PbZnSe2 [R-3m], (0001) in-plane biaxial strain of -2.4% by revPBE+D3(BJ) => theoretical band gap 0.0 eV
KCdSb [P4/nmm], (001) in-plane biaxial strain of +3% by PBEsol => theoretical band gap 0.0 eV
ordered Ga0.75Al0.25N [P3m1] by GW (G0W0 from PBE) => theoretical band gap 3.4 eV; vs measured: Ga0.75Al0.25N (alloy, P63mc): band gap 3.95 eV (film, 106 nm, 300 K, spectroscopic ellipsometry)
Sn2N2S [Immm] by WC => theoretical band gap 0.0 eV
TiWRuAl2 [I4mm] by LAK => theoretical band gap 0.0 eV
BaSrTi2O6 [Amm2], -1.5% uniaxial strain along [010] by PBE => theoretical band gap 1.9 eV; vs measured: Ba0.5Sr0.5TiO3 (alloy, Pm-3m): optical gap 3.2 eV (film, spin-coated at 8000 rpm on Si(100), annealed 850 C, reflectance Tauc plot)
HfZrC2 [Fd-3m] by r2SCAN => theoretical band gap 0.0 eV
2H-SnS2 [P-3m1] by GW (G0W0 from PBE) => theoretical band gap 2.0 eV; vs measured: band gap 2.3 eV (hexagonal)